Formula; Space group; Functional; Remark; Result; experiment
RbCeZnS3; No. 63; HSE06 hybrid DFT; -; calculated smallest direct gap 3.30 eV; -
C16H18; C2/c; r2SCAN+rVV10; -; calculated smallest direct gap 4.35 eV; -
Y2CuInS4; No. 63; r2SCAN meta-GGA; -; calculated smallest direct gap 1.25 eV; -
K4Na2SbAs; No. 187; HSE06 hybrid DFT; -; "calculated smallest direct gap 0.81 eV; calculated E_gap with SO coupling 0.64 eV; calculated minimum vertical band gap in the presence of SOC 0.64 eV"; -
TlHgPuBr6; P-31c; r2SCAN+U; -; "calculated smallest direct gap 1.91 eV; calculated E_gap with SO coupling 1.59 eV"; -
Cs5NiAs2; No. 63; HSE06 hybrid DFT; -; calculated smallest direct gap 0.93 eV; -
PaSnSe3; P21/m; HSE06 hybrid DFT; -; calculated smallest direct gap 1.62 eV; -
KInSe2; No. 15; HSE06 hybrid DFT; -; "calculated smallest direct gap 2.53 eV; calculated E_gap with SO coupling 2.44 eV"; KInSe2 (C2/c): optical gap 2.71 eV (at an unstated temperature, from a Tauc plot of absorption, on a film), band gap 2.71 eV (film, UV/visible spectroscopy)
C14H16N14Zn; No. 12; HSE06 hybrid DFT; -; "calculated smallest direct gap 4.79 eV; calculated E_gap with SO coupling 4.77 eV"; -
KCaCd2F8; No. 47; HSE06 hybrid DFT; -; calculated smallest direct gap 2.63 eV; -
RbSb; No. 14; r2SCAN+rVV10; -; "calculated smallest direct gap 0.93 eV; calculated E_gap with SO coupling 0.86 eV"; RbSb (P212121): band gap 0.88 eV
C14H16CuF6N8O6S2; No. 2; HSE06 hybrid DFT; -; calculated smallest direct gap 4.07 eV; -
Ba5Sb2O2; C2/m; HSE06 hybrid DFT; -; "calculated smallest direct gap 1.64 eV; calculated E_gap with SO coupling 1.53 eV; calculated minimum vertical band gap in the presence of SOC 1.56 eV"; -
YInVCl6; No. 163; HSE06 hybrid DFT; -; calculated smallest direct gap 3.90 eV; -
K3Tb2SbTe6; No. 12; HSE06 hybrid DFT; 4f levels left out; "calculated smallest direct gap 2.56 eV; calculated E_gap with SO coupling 2.27 eV; calculated minimum vertical band gap in the presence of SOC 2.36 eV"; -
HgSnSe; No. 160; HSE06 hybrid DFT; -; "calculated smallest direct gap 1.79 eV; calculated E_gap with SO coupling 1.54 eV; calculated minimum vertical band gap in the presence of SOC 1.74 eV"; -